DFT results

## Cs2RbInF6 (space group Fm-3m), -4.5% uniaxial strain along [111]
DFT (PBEsol) results
volume: 21 Å³/atom

## monoclinic ordered Ge0.375Si0.625 (space group Cm), ε_[100] = +0.75%, uniaxial
PET-OMat-S (machine-learned potential) results
lowest optical phonon at the zone centre (negative if imaginary): 78.51 cm⁻¹

## orthorhombic Pb2LaTaO6 (space group Pmm2), external pressure of 1.5 GPa
r2SCAN meta-GGA results
theoretical band gap: 2.2 eV

## tetragonal PrOBr (space group P4/nmm)
DFT (PBE) results
volume: 24 Å³/atom
expt.: volume = 20.59 Å³/atom (293 K, diffraction)

## hexagonal LaPdIn (space group P-62m)
DFT (PBE) results
density of states within about 0.2 eV of the Fermi level: 0.779 states/eV per atom

## monoclinic Ba4Mg2P3Cl3 (space group C2/m)
SevenNet-l3i5 (machine-learned potential) results
shear modulus (Hill average): 10.76 GPa
Young's modulus (Hill average): 28.55 GPa

## BiSbS3 (space group C2)
HSE06 hybrid DFT results
theoretical band gap: 2.0 eV

## Nb2O5 (space group Pbam)
HSE06@PBE results
theoretical band gap: 4.4 eV
expt.: Nb2O5 (U3O8 type): band gap = 3.3 eV

## ZnGeN2 (space group P3m1)
DFT (PBEsol) results
energy relative to the Ima2 structure: -265.9 meV/atom

## cubic Cu2Se (space group Fm-3m)
DFT-LDA results
lattice constant a: 5.665 Å
density: 7.529 g/cm³
mean distance to the nearest neighbour: 2.453 Å
expt.: a = 5.85 Å (berzelianite (cubic)), density = 6.835 g/cm³ (berzelianite, X-ray)

## Cd2ZnCl6, sheet, in-plane ε_xx = ε_yy = +2.4%
WC results
remark: without LO-TO splitting
highest zone-center phonon frequency: 251 cm-1

## Hf2N2O (space group C2/c)
MACE-MPA-0 (machine-learned potential) results
formation energy: -2.3 eV/atom

## orthorhombic W4Mo3 (space group Fmmm), +0.5% biaxial strain parallel to (001)
PET-OMat-S (machine-learned potential) results
energy relative to the unstrained cell: 1.212 meV/atom
mean in-plane stress, positive in tension: 2.353 GPa

## monoclinic TaW3S8 (space group Cm), +2% biaxial strain parallel to (100)
PBE+D3(BJ) results
longest distance from Ta to its first shell of neighbours: 2.485 Å
strain normal to the (100) plane: -0.737 %

## hexagonal CoPd (space group P-6m2), +2.4% strain along the [11-20] axis, no transverse cell relaxation
PET-OMat-S (machine-learned potential) results
energy relative to the unstrained cell: 6.433 meV/atom
uniaxial stress, positive in tension: 5.993 GPa

## orthorhombic CrFePt2 (space group Pmmm)
DFT (PBE) results
density: 14.66 g/cm³
mean distance to the nearest neighbour: 2.699 Å
lattice constant a: 2.751 Å
lattice constant b: 3.760 Å
lattice constant c: 5.452 Å
mean distance from the Cr site to its 12 nearest neighbours: 2.713 Å

## KLiTe (space group P4/nmm), -1% biaxial strain in the (001) plane
HSE03 results
theoretical smallest direct gap: 3.013 eV

## tetragonal GeSc2Se2Te2 (space group I-4m2), external pressure of 2 GPa
MACE-MPA-0 (machine-learned potential) results
volume: 26 Å³/atom

## trigonal Ru3CoAl6 (space group P3m1), ε_[1-100] = -0.5%, uniaxial
DFT (PBEsol) results
lattice constant a: 4.115 Å
lattice constant c: 10.04 Å
density: 5.891 g/cm³
mean distance to the nearest neighbour: 2.469 Å
shortest distance from Ru to its first shell of neighbours: 2.463 Å
longest distance from Ru to its first shell of neighbours: 2.845 Å

## orthorhombic Sc3TaO7 (space group C2221)
DFT (PBEsol) results
mean electron effective mass: 1.58 m_e

## Al4AsP3 (space group P-43m), -0.75% biaxial strain in the (111) plane
PBE0 results
theoretical smallest direct gap: 2.620 eV

## alpha-quartz SiO2 (space group P3221)
PET-OMAD-S (machine-learned potential) results
shear modulus (Hill average): 40.75 GPa
Young's modulus (Hill average): 87.54 GPa
energy relative to the P41212 structure: -0.20 meV/atom
expt.: shear modulus = 45 GPa (quartz, isotropic polycrystalline average), Young's modulus = 76 GPa (quartz, single crystal, whisker, along whisker axis)

## gamma-Si3N4 (space group Fd-3m)
MACE-MPA-0 (machine-learned potential) results
remark: without LO-TO splitting
highest zone-center phonon frequency: 939 cm-1
expt.: Si3N4 (P63/m): highest zone-centre phonon = 1047 cm⁻¹ (Raman)

## wurtzite SiC
optB86b-vdW results
energy relative to the Cm structure: -274.4 meV/atom